Ag2ZnSiO4 (P2/c), temperature: 300 by Boltzmann equation in PET-MAD, on a structure that the potential relaxed and DFT didn't -> direction-averaged lattice thermal conductivity at room temperature from the phonon BTE with a machine-learning interatomic potential 5.62 W/(m K), lattice thermal conductivity along the most conductive direction at room temperature from the Boltzmann transport equation with a machine-learned potential 7.41 W/(m K), lowest directional lattice thermal conductivity at room temperature from the Boltzmann transport equation with a machine-learning interatomic potential 3.99 W/(m K), highest-to-lowest directional ratio of lattice thermal conductivity κ_l at room temperature obtained by solving the BTE with a machine learning potential (MLP) 1.86, MLIP-BTE average κ_lat at room temperature with no isotope scattering 5.70 W/(m K), mean relative phonon linewidth at room temperature (BTE, machine-learning potential) 2.1 %
orthorhombic K2Cu2TiTe4 (No. 21), temperature: 300 by Boltzmann equation in PET-MAD, on a structure that the potential relaxed and DFT didn't -> direction-averaged lattice thermal conductivity at room temperature from the phonon BTE with a machine-learning interatomic potential 1.00 W/(m K), lattice thermal conductivity along the most conductive direction at room temperature from the Boltzmann transport equation with a machine-learned potential 1.23 W/(m K), lowest directional lattice thermal conductivity at room temperature from the Boltzmann transport equation with a machine-learning interatomic potential 0.57 W/(m K), highest-to-lowest directional ratio of lattice thermal conductivity κ_l at room temperature obtained by solving the BTE with a machine learning potential (MLP) 2.14, MLIP-BTE average κ_lat at room temperature with no isotope scattering 1.01 W/(m K), mean relative phonon linewidth at room temperature (BTE, machine-learning potential) 2.6 %
HfSeS (P3m1), temperature: 300 by Boltzmann equation in PET-OMAD (on a structure that the potential relaxed and DFT didn't) -> direction-averaged lattice thermal conductivity at room temperature from the phonon BTE with a machine-learning interatomic potential 7.40 W/(m K), lattice thermal conductivity along the most conductive direction at room temperature from the Boltzmann transport equation with a machine-learned potential 10.70 W/(m K), lowest directional lattice thermal conductivity at room temperature from the Boltzmann transport equation with a machine-learning interatomic potential 0.90 W/(m K), highest-to-lowest directional ratio of lattice thermal conductivity κ_l at room temperature obtained by solving the BTE with a machine learning potential (MLP) 12.39, MLIP-BTE average κ_lat at room temperature with no isotope scattering 7.40 W/(m K), mean relative phonon linewidth at room temperature (BTE, machine-learning potential) 3.2 %
monoclinic Ba5Zr2O9 (No. 13), temperature: 300 by Boltzmann equation in PET-MAD, on a structure that the potential relaxed and DFT didn't -> direction-averaged lattice thermal conductivity at room temperature from the phonon BTE with a machine-learning interatomic potential 1.34 W/(m K), lattice thermal conductivity along the most conductive direction at room temperature from the Boltzmann transport equation with a machine-learned potential 1.71 W/(m K), lowest directional lattice thermal conductivity at room temperature from the Boltzmann transport equation with a machine-learning interatomic potential 1.07 W/(m K), highest-to-lowest directional ratio of lattice thermal conductivity κ_l at room temperature obtained by solving the BTE with a machine learning potential (MLP) 1.59, MLIP-BTE average κ_lat at room temperature with no isotope scattering 1.34 W/(m K), mean relative phonon linewidth at room temperature (BTE, machine-learning potential) 6.4 %
trigonal Ca3Mg2Au2As4 (No. 164), temperature: 300 by Boltzmann equation in PET-MAD, on a structure that the potential relaxed and DFT didn't -> direction-averaged lattice thermal conductivity at room temperature from the phonon BTE with a machine-learning interatomic potential 1.31 W/(m K), lattice thermal conductivity along the most conductive direction at room temperature from the Boltzmann transport equation with a machine-learned potential 1.72 W/(m K), lowest directional lattice thermal conductivity at room temperature from the Boltzmann transport equation with a machine-learning interatomic potential 0.48 W/(m K), highest-to-lowest directional ratio of lattice thermal conductivity κ_l at room temperature obtained by solving the BTE with a machine learning potential (MLP) 3.61, MLIP-BTE average κ_lat at room temperature with no isotope scattering 1.32 W/(m K), mean relative phonon linewidth at room temperature (BTE, machine-learning potential) 3.3 %
monoclinic RuAsTe (No. 14), temperature: 300 by Boltzmann equation in PET-MAD, on a structure that the potential relaxed and DFT didn't -> direction-averaged lattice thermal conductivity at room temperature from the phonon BTE with a machine-learning interatomic potential 20.01 W/(m K), lattice thermal conductivity along the most conductive direction at room temperature from the Boltzmann transport equation with a machine-learned potential 20.68 W/(m K), lowest directional lattice thermal conductivity at room temperature from the Boltzmann transport equation with a machine-learning interatomic potential 18.98 W/(m K), highest-to-lowest directional ratio of lattice thermal conductivity κ_l at room temperature obtained by solving the BTE with a machine learning potential (MLP) 1.09, MLIP-BTE average κ_lat at room temperature with no isotope scattering 21.66 W/(m K), mean relative phonon linewidth at room temperature (BTE, machine-learning potential) 0.3 %
monoclinic SrRh2O4 (No. 10), temperature: 300, grain: 20 by Boltzmann equation in PET-MAD, on a structure that the potential relaxed and DFT didn't -> direction-averaged lattice thermal conductivity at room temperature from the phonon BTE with a machine-learning interatomic potential 16.52 W/(m K), lattice thermal conductivity along the most conductive direction at room temperature from the Boltzmann transport equation with a machine-learned potential 25.34 W/(m K), lowest directional lattice thermal conductivity at room temperature from the Boltzmann transport equation with a machine-learning interatomic potential 6.43 W/(m K), highest-to-lowest directional ratio of lattice thermal conductivity κ_l at room temperature obtained by solving the BTE with a machine learning potential (MLP) 3.94, MLIP-BTE average κ_lat at room temperature with no isotope scattering 16.59 W/(m K), mean relative phonon linewidth at room temperature (BTE, machine-learning potential) 1.0 %
orthorhombic Na2SrCdSb2 (No. 26), temperature: 300 by Boltzmann equation in PET-OMat, on a structure that the potential relaxed and DFT didn't -> direction-averaged lattice thermal conductivity at room temperature from the phonon BTE with a machine-learning interatomic potential 0.52 W/(m K), lattice thermal conductivity along the most conductive direction at room temperature from the Boltzmann transport equation with a machine-learned potential 0.62 W/(m K), lowest directional lattice thermal conductivity at room temperature from the Boltzmann transport equation with a machine-learning interatomic potential 0.39 W/(m K), highest-to-lowest directional ratio of lattice thermal conductivity κ_l at room temperature obtained by solving the BTE with a machine learning potential (MLP) 1.61, MLIP-BTE average κ_lat at room temperature with no isotope scattering 0.52 W/(m K), mean relative phonon linewidth at room temperature (BTE, machine-learning potential) 5.0 %
monoclinic SrPdRh2O6 (No. 12), temperature: 300 by Boltzmann equation in PET-MAD, on a structure that the potential relaxed and DFT didn't -> direction-averaged lattice thermal conductivity at room temperature from the phonon BTE with a machine-learning interatomic potential 18.01 W/(m K), lattice thermal conductivity along the most conductive direction at room temperature from the Boltzmann transport equation with a machine-learned potential 25.90 W/(m K), lowest directional lattice thermal conductivity at room temperature from the Boltzmann transport equation with a machine-learning interatomic potential 4.57 W/(m K), highest-to-lowest directional ratio of lattice thermal conductivity κ_l at room temperature obtained by solving the BTE with a machine learning potential (MLP) 5.66, MLIP-BTE average κ_lat at room temperature with no isotope scattering 18.34 W/(m K), mean relative phonon linewidth at room temperature (BTE, machine-learning potential) 0.6 %
Na2UO4 (Pbam), temperature: 300 by Boltzmann equation in PET-OMat, on a structure that the potential relaxed and DFT didn't -> direction-averaged lattice thermal conductivity at room temperature from the phonon BTE with a machine-learning interatomic potential 2.98 W/(m K), lattice thermal conductivity along the most conductive direction at room temperature from the Boltzmann transport equation with a machine-learned potential 5.88 W/(m K), lowest directional lattice thermal conductivity at room temperature from the Boltzmann transport equation with a machine-learning interatomic potential 1.49 W/(m K), highest-to-lowest directional ratio of lattice thermal conductivity κ_l at room temperature obtained by solving the BTE with a machine learning potential (MLP) 3.94, MLIP-BTE average κ_lat at room temperature with no isotope scattering 2.99 W/(m K), mean relative phonon linewidth at room temperature (BTE, machine-learning potential) 4.5 %
perovskite sodium antimonate (No. 62), temperature: 300 by Boltzmann equation in PET-MAD, on a structure that the potential relaxed and DFT didn't -> direction-averaged lattice thermal conductivity at room temperature from the phonon BTE with a machine-learning interatomic potential 8.26 W/(m K), lattice thermal conductivity along the most conductive direction at room temperature from the Boltzmann transport equation with a machine-learned potential 8.87 W/(m K), lowest directional lattice thermal conductivity at room temperature from the Boltzmann transport equation with a machine-learning interatomic potential 7.73 W/(m K), highest-to-lowest directional ratio of lattice thermal conductivity κ_l at room temperature obtained by solving the BTE with a machine learning potential (MLP) 1.15, MLIP-BTE average κ_lat at room temperature with no isotope scattering 8.28 W/(m K), mean relative phonon linewidth at room temperature (BTE, machine-learning potential) 1.5 %
orthorhombic iron ditelluride, temperature: 300 by Boltzmann equation in PET-MAD, on a structure that the potential relaxed and DFT didn't -> direction-averaged lattice thermal conductivity at room temperature from the phonon BTE with a machine-learning interatomic potential 16.48 W/(m K), lattice thermal conductivity along the most conductive direction at room temperature from the Boltzmann transport equation with a machine-learned potential 17.11 W/(m K), lowest directional lattice thermal conductivity at room temperature from the Boltzmann transport equation with a machine-learning interatomic potential 16.03 W/(m K), highest-to-lowest directional ratio of lattice thermal conductivity κ_l at room temperature obtained by solving the BTE with a machine learning potential (MLP) 1.07, MLIP-BTE average κ_lat at room temperature with no isotope scattering 17.57 W/(m K), mean relative phonon linewidth at room temperature (BTE, machine-learning potential) 0.5 % [lab value: thermal conductivity = 3.36 W/(m K) (polycrystal, 300 K, measured total)]
hexagonal KNaBe2Sb2 (No. 187), temperature: 300, grain: 50 by Boltzmann equation in PET-MAD, on a structure that the potential relaxed and DFT didn't -> direction-averaged lattice thermal conductivity at room temperature from the phonon BTE with a machine-learning interatomic potential 8.08 W/(m K), lattice thermal conductivity along the most conductive direction at room temperature from the Boltzmann transport equation with a machine-learned potential 11.30 W/(m K), lowest directional lattice thermal conductivity at room temperature from the Boltzmann transport equation with a machine-learning interatomic potential 1.63 W/(m K), highest-to-lowest directional ratio of lattice thermal conductivity κ_l at room temperature obtained by solving the BTE with a machine learning potential (MLP) 6.95, MLIP-BTE average κ_lat at room temperature with no isotope scattering 8.18 W/(m K), mean relative phonon linewidth at room temperature (BTE, machine-learning potential) 1.3 %
tetragonal SrBe2As2 (No. 139), temperature: 300, grain: 50 by Boltzmann equation in PET-MAD, on a structure that the potential relaxed and DFT didn't -> direction-averaged lattice thermal conductivity at room temperature from the phonon BTE with a machine-learning interatomic potential 8.01 W/(m K), lattice thermal conductivity along the most conductive direction at room temperature from the Boltzmann transport equation with a machine-learned potential 10.04 W/(m K), lowest directional lattice thermal conductivity at room temperature from the Boltzmann transport equation with a machine-learning interatomic potential 3.94 W/(m K), highest-to-lowest directional ratio of lattice thermal conductivity κ_l at room temperature obtained by solving the BTE with a machine learning potential (MLP) 2.55, MLIP-BTE average κ_lat at room temperature with no isotope scattering 8.03 W/(m K), mean relative phonon linewidth at room temperature (BTE, machine-learning potential) 1.3 %
orthorhombic SrTeS3 (No. 19), temperature: 300 by Boltzmann equation in PET-MAD, on a structure that the potential relaxed and DFT didn't -> direction-averaged lattice thermal conductivity at room temperature from the phonon BTE with a machine-learning interatomic potential 0.43 W/(m K), lattice thermal conductivity along the most conductive direction at room temperature from the Boltzmann transport equation with a machine-learned potential 0.50 W/(m K), lowest directional lattice thermal conductivity at room temperature from the Boltzmann transport equation with a machine-learning interatomic potential 0.37 W/(m K), highest-to-lowest directional ratio of lattice thermal conductivity κ_l at room temperature obtained by solving the BTE with a machine learning potential (MLP) 1.35, MLIP-BTE average κ_lat at room temperature with no isotope scattering 0.44 W/(m K), mean relative phonon linewidth at room temperature (BTE, machine-learning potential) 6.1 %
MgHfN2 (I41/amd), temperature: 300 by Boltzmann equation in PET-MAD (on a structure that the potential relaxed and DFT didn't) -> direction-averaged lattice thermal conductivity at room temperature from the phonon BTE with a machine-learning interatomic potential 16.00 W/(m K), lattice thermal conductivity along the most conductive direction at room temperature from the Boltzmann transport equation with a machine-learned potential 16.30 W/(m K), lowest directional lattice thermal conductivity at room temperature from the Boltzmann transport equation with a machine-learning interatomic potential 15.9 W/(m K), highest-to-lowest directional ratio of lattice thermal conductivity κ_l at room temperature obtained by solving the BTE with a machine learning potential (MLP) 1.02, MLIP-BTE average κ_lat at room temperature with no isotope scattering 16.30 W/(m K), mean relative phonon linewidth at room temperature (BTE, machine-learning potential) 1.5 %